Simulation summary

crystal, space group, system, expt., method, remark, result
W5TaN6 (tungsten tantalum nitride), No. 156, -, -, HSE06, -, computed bandgap 0.0 eV
CsRbZn2As2, P-3m1, -, -, PBEsol+D3(BJ), -, V/N 27 Å3/atom
intermetallic Mg3CuZn2, No. 123, -, -, PET-MAD-S 1.6 (machine-learned potential), doubtful: it relaxed to a cell whose proportions differ from the given one's by over 8%; without LO-TO splitting, highest phonon wavenumber at q = 0 (without LO–TO splitting) 281 cm^-1
CdHgTe2 (cadmium mercury telluride), No. 115, "(1,1) superlattice", -, PBEsol, doubtful, lattice thermal conductivity parallel to c (300 K) 1.736 W/mK
RuZn2Al6, P-62m, -, -, TM, -, formation enthalpy -0.2 eV/atom
Al4PAs2Sb, No. 121, uniaxially strained by +1% along [100], -, PBEsol, -, computed bandgap 1.0 eV
VWN (vanadium tungsten nitride), No. 74, -, -, HSE06, -, average DOS within approximately ±0.2 eV of the Fermi level 0.288 states/eV per atom
ZnPS3, R-3, -, -, PBEsol+D3(BJ), -, formation enthalpy -0.5 eV/atom
Pb2CdO2Cl2, C2/m, -, -, optPBE-vdW, -, computed bandgap 2.5 eV
Be2CdZnTe4 (beryllium cadmium zinc telluride), No. 156, -, -, r2SCAN+D3(BJ)-ATM, -, V/N 27 Å3/atom
ScInN2 (scandium indium nitride), No. 156, -, -, PET-OMat-S (machine-learned potential), -, incompressibility 128 GPa
L10 manganese aluminum, -, -, -, PBEsol+DMFT, -, largest persistent d-electron local moment in the paramagnet 2.494 Bohr magnetons; largest instantaneous d-electron local moment 2.919 Bohr magnetons
intermetallic Zr8AlIn, No. 83, -, -, HSE06, -, V/N 22 Å3/atom
Hf3S4Se2, No. 156, -, -, r2SCAN+D3(BJ), -, computed bandgap 1.0 eV
HfPdAgAl, F-43m, at 10 GPa, -, r2SCAN+SOC, -, V/N 16 Å3/atom
magnesium boronitride, No. 123, under biaxial strain of -3% in the (001) plane, -, r2SCAN, -, perpendicular strain ε_⊥ along the (001) normal 1.138 %
intermetallic Nb5Fe, No. 123, -, -, PBEsol+SOC, -, computed bandgap 0.0 eV
RaCaSe2 (radium calcium selenide), No. 166, -, -, PET-MAD-S 1.6 (machine-learned potential), -, min. optical phonon freq. at Γ (imag. as negative) 77.65 cm^-1
Sb4Te4I3Cl, No. 8, -, -, rVV10, -, electron band mass 0.19 m_e
potassium hexafluorotantalate(V), No. 166, -, -, PET-MAD-S 1.6+D3(BJ) (machine-learned potential), without LO-TO splitting, highest phonon wavenumber at q = 0 (without LO–TO splitting) 684 cm^-1
zinc-blende ZnSe, F-43m, -1% biaxial strain in the (110) plane, -, Stillinger-Weber (force field), -, energy difference ΔE with respect to the unstrained lattice 1.516 meV/atom; average in-plane stress (σ_xx + σ_yy)/2 (tensile > 0) -1.077 GPa
L12 TiPd3, Pm-3m, -, volume 13.94 Å³/atom (diffraction), r2SCAN, -, V/N 15 Å3/atom
LiCd2GaTe4, I-42m, at 3 GPa, -, r2SCAN, -, relative change in volume ΔV/V_0 -7.176 %
Pb3CdSe3Te, No. 160, -, -, PBEsol, without LO-TO splitting, highest phonon wavenumber at q = 0 (without LO–TO splitting) 147 cm^-1